DFT results

InMgBi in F-43m, pressurized to 3 GPa by r2SCAN meta-GGA → average volume per atom 29 Å³/atom
SrPtWO6 in P312 by PET-OMAD-S (machine-learned potential) → average volume per atom 14 Å³/atom
InGaSbAs in Pmc21 by PET-OMat-S (machine-learned potential) → average volume per atom 30 Å³/atom
CaMoO4 in P21/c by r2SCAN meta-GGA → average volume per atom 33 Å³/atom; vs lab value: CaMoO4 (I41/a): volume 12.98 Å³/atom (diffraction)
TiAuZnSn in Pmmm by HSE06 hybrid DFT → average volume per atom 17 Å³/atom
AlInGa2S4Se2 in P1 by r2SCAN meta-GGA → average volume per atom 24 Å³/atom
RhPtAl2 in Cmmm by r2SCAN meta-GGA → average volume per atom 14 Å³/atom
ScSnIO6 in P312 by WC (remark: doubtful: it relaxed to a cell whose proportions differ from the given one's by over 8%) → average volume per atom 13 Å³/atom
TiNiCu in I4mm by MACE-MPA-0 (machine-learned potential) → average volume per atom 13 Å³/atom
HfTiMnNi in P4mm by MACE-MPA-0 (machine-learned potential) → average volume per atom 15 Å³/atom
HfFeIrGa in F-43m by revTPSS → average volume per atom 14 Å³/atom
Nb in Pm-3n by MACE-MPA-0 (machine-learned potential) → average volume per atom 19 Å³/atom; vs lab value: Nb (Im-3m): volume 18.07 Å³/atom (diffraction)